Compound & Space group & Method & Remark & Result & lab value \\
\hline
Li5AgIn2Al4Se12 & I-4 & MACE-MPA-0 (machine-learned potential) & - & elastic modulus C44 25.47 GPa; maximum zone-centre vibrational frequency of the computational cell 359.8 cm^-1; energy of mixing ΔE_mix (reference states: Ag₃InAl₂Se₆ and Li₃InAl₂Se₆, both in space group I4̄) 3.110 meV per atom; VRH Poisson's ratio 0.290; polycrystalline longitudinal elastic wave velocity v_l 3.841 km/s; S-wave velocity of the polycrystalline material 2.090 km/s & - \\
In₃As₂S & P3̄m1 & SevenNet-l3i5 (machine-learned potential) & - & elastic modulus C44 22.58 GPa; VRH Poisson's ratio 0.344; polycrystalline longitudinal elastic wave velocity v_l 3.561 km/s; S-wave velocity of the polycrystalline material 1.738 km/s; Debye temperature from elastic constants 204.0 K & - \\
ordered Mg₀.₂₅Hg₀.₇₅S & P4̄3m & DFT (r2SCAN) & - & elastic modulus C44 23.81 GPa; VRH Poisson's ratio 0.377; polycrystalline longitudinal elastic wave velocity v_l 3.587 km/s; S-wave velocity of the polycrystalline material 1.596 km/s; Debye temperature from elastic constants 182.9 K & - \\
Fe2RuAl3 & P4/mmm & SevenNet-l3i5 (machine-learned potential) & - & elastic modulus C44 104.8 GPa; VRH Poisson's ratio 0.286; polycrystalline longitudinal elastic wave velocity v_l 6.832 km/s; S-wave velocity of the polycrystalline material 3.740 km/s; Debye temperature from elastic constants 538.4 K & - \\
Hf₂Mg₃ & R3̄m & SevenNet-l3i5 (machine-learned potential) & - & elastic modulus C44 16.64 GPa; VRH Poisson's ratio 0.336; polycrystalline longitudinal elastic wave velocity v_l 3.356 km/s; S-wave velocity of the polycrystalline material 1.669 km/s; Debye temperature from elastic constants 195.7 K & - \\
Pb₃GeSe₄ & P4/mmm & DFT-PBEsol & - & elastic modulus C44 17.82 GPa; VRH Poisson's ratio 0.260; polycrystalline longitudinal elastic wave velocity v_l 3.530 km/s; S-wave velocity of the polycrystalline material 2.010 km/s; Debye temperature from elastic constants 222.0 K & - \\
Mn₅Mg₂Se₂Te₅ & R3m & SevenNet-0 (machine-learned potential) & not the ground state & elastic modulus C44 6.70 GPa; VRH Poisson's ratio 0.391; polycrystalline longitudinal elastic wave velocity v_l 3.584 km/s; S-wave velocity of the polycrystalline material 1.519 km/s; Debye temperature from elastic constants 162.9 K & - \\
GeSi₈C & R3m & PET-OMat-S (machine-learned potential) & - & elastic modulus C44 54.72 GPa; VRH Poisson's ratio 0.239; Vickers hardness (empirical model) 8.575 GPa; polycrystalline longitudinal elastic wave velocity v_l 7.754 km/s; S-wave velocity of the polycrystalline material 4.538 km/s; Debye temperature from elastic constants 565.2 K & - \\
NaBe4P3 & R-3m & PET-OMat-S (machine-learned potential) & - & elastic modulus C44 34.06 GPa; VRH Poisson's ratio 0.217; polycrystalline longitudinal elastic wave velocity v_l 7.841 km/s; S-wave velocity of the polycrystalline material 4.713 km/s; Debye temperature from elastic constants 637.5 K & - \\
MgBe2ZnS4 & P-42m & PET-OMat-S (machine-learned potential) & - & elastic modulus C44 44.95 GPa; maximum zone-centre vibrational frequency of the computational cell 546.1 cm^-1; VRH Poisson's ratio 0.285; polycrystalline longitudinal elastic wave velocity v_l 6.722 km/s; S-wave velocity of the polycrystalline material 3.683 km/s; Debye temperature from elastic constants 467.9 K & - \\
TiZr₂C & P6̄m2 & SevenNet-0 (machine-learned potential) & - & elastic modulus C44 14.14 GPa; VRH Poisson's ratio 0.372; polycrystalline longitudinal elastic wave velocity v_l 4.913 km/s; S-wave velocity of the polycrystalline material 2.217 km/s; Debye temperature from elastic constants 286.1 K & - \\
Ni₂MnMgC & P4/mmm & DFT (r2SCAN) & not the ground state; doubtful & elastic modulus C44 50.36 GPa; VRH Poisson's ratio 0.294; polycrystalline longitudinal elastic wave velocity v_l 6.329 km/s; S-wave velocity of the polycrystalline material 3.417 km/s; Debye temperature from elastic constants 501.6 K & - \\
HfAgCsF₆ & P312 & PET-MAD-S 1.6 (machine-learned potential) & - & elastic modulus C44 10.77 GPa; VRH Poisson's ratio 0.377; polycrystalline longitudinal elastic wave velocity v_l 2.651 km/s; S-wave velocity of the polycrystalline material 1.177 km/s; Debye temperature from elastic constants 141.6 K & - \\
ZnNi₂Pt & I4̄m2 & MACE-MPA-0 (machine-learned potential) & - & elastic modulus C44 93.24 GPa; VRH Poisson's ratio 0.341; polycrystalline longitudinal elastic wave velocity v_l 4.706 km/s; S-wave velocity of the polycrystalline material 2.311 km/s; Debye temperature from elastic constants 330.6 K & - \\
ordered Ba₀.₅Ca₀.₅As & P6̄m2 & PET-OMat-S+D3(BJ) (machine-learned potential) & - & elastic modulus C44 26.47 GPa; VRH Poisson's ratio 0.294; polycrystalline longitudinal elastic wave velocity v_l 3.836 km/s; S-wave velocity of the polycrystalline material 2.072 km/s; Debye temperature from elastic constants 219.6 K & - \\
NbTiCN & R3̄m & PET-OMAD-S (machine-learned potential) & - & elastic modulus C44 191.8 GPa; VRH Poisson's ratio 0.249; polycrystalline longitudinal elastic wave velocity v_l 8.481 km/s; S-wave velocity of the polycrystalline material 4.900 km/s; Debye temperature from elastic constants 746.0 K & NbTiCN (alloy, Fm-3m): Poisson's ratio = 0.22 (sound velocity) \\